formula; symmetry; method; remark; result; measured
vanadium(III) oxyfluoride; R-3; GGA-PBEsol; -; largest spin moment on one atom 1.832 μB; -
rhombohedral indium monoselenide; -; PBE+D3(BJ); without LO-TO splitting; highest zone-center phonon frequency 223 cm⁻¹; highest zone-centre phonon 227 cm⁻¹ (gamma (layered), Raman)
MoKO4; I41/a; AM05; -; formation energy -1.69 eV per atom; -
TiMn6Al3As3; P-6m2; GGA-PBEsol; -; net magnetic moment 0.89 μB per atom; -